Simulation summary

According to GGA-PBEsol, SiSn in R-3m (-1% biaxial strain in the (11-20) plane) has a cell length c of 20.49 Å, a ρ of 4.602 g/cm3, a ⟨d$_{NN}$⟩ of 2.455 Å, a minimum distance from Si to its nearest neighbors of 2.331 Å, a longest Si–neighbour distance in the first coordination sphere of 2.590 Å and a strain component in the direction normal to (11$\bar{2}$0) of 0.586 %.
At the GGA-PBEsol level, N3 Sc2 Y1 in P4/mmm, no. 123 ((100) plane strained biaxially by -1.5%) shows a cell length c of 13.58 Å, a ρ of 5.099 g/cm3, a ⟨d$_{NN}$⟩ of 2.228 Å, a minimum distance from Sc to its nearest neighbors of 2.150 Å, a longest Sc–neighbour distance in the first coordination sphere of 2.327 Å and a strain component in the direction normal to (100) of 0.784 %.
According to GGA-PBEsol, Mg4SeTe3 in P-4m2 (+0.75% biaxial strain in the (100) plane) has a cell length c of 12.61 Å, a ρ of 3.663 g/cm3, a ⟨d$_{NN}$⟩ of 2.720 Å, a minimum distance from Se to its nearest neighbors of 2.616 Å, a longest Se–neighbour distance in the first coordination sphere of 2.625 Å and a strain component in the direction normal to (100) of -0.709 %.
At the r²SCAN level, ZrSiC2 in P3m1 (remark: doubtful) shows a cell length c of 22.45 Å.
According to GGA-PBE, Ge1 Se1 Sn1 Te1 in R3m, no. 160 ((11$\bar{2}$0) plane strained biaxially by -1%) has a cell length c of 21.48 Å, a ρ of 5.956 g/cm3, a ⟨d$_{NN}$⟩ of 2.859 Å, a minimum distance from Se to its nearest neighbors of 2.855 Å, a longest Se–neighbour distance in the first coordination sphere of 3.088 Å and a strain component in the direction normal to (11$\bar{2}$0) of 0.485 %.
According to r²SCAN, Ga7 Te10 in R32, no. 155 (uniaxial [1$\bar{1}$00] strain of +1.2%) has a cell length c of 18.00 Å, a ρ of 5.254 g/cm3, a ⟨d$_{NN}$⟩ of 2.607 Å, a minimum distance from Te to its nearest neighbors of 2.561 Å, a longest Te–neighbour distance in the first coordination sphere of 2.694 Å and an average lateral strain of -0.220 %. Measurements on unstrained Ga7 Te10 (R32) find a = 14.323, c = 17.855 Å (diffraction).
At the GGA-PBEsol level, Ta3NbC4 in I4/mmm (-0.75% uniaxial strain along [100]) shows a cell length c of 8.906 Å, a ρ of 13.02 g/cm3, a ⟨d$_{NN}$⟩ of 2.203 Å, a minimum distance from Nb to its nearest neighbors of 2.203 Å, a longest Nb–neighbour distance in the first coordination sphere of 2.238 Å and an average lateral strain of 0.094 %.
According to GGA-PBE, Al1 In1 N4 Y2 in P$\bar{4}$m2, no. 115 (uniaxial [100] strain of -1%) has a cell length c of 8.797 Å, a ρ of 5.122 g/cm3, a ⟨d$_{NN}$⟩ of 2.132 Å, a minimum distance from Al to its nearest neighbors of 1.955 Å, a longest Al–neighbour distance in the first coordination sphere of 1.970 Å and an average lateral strain of 0.519 %.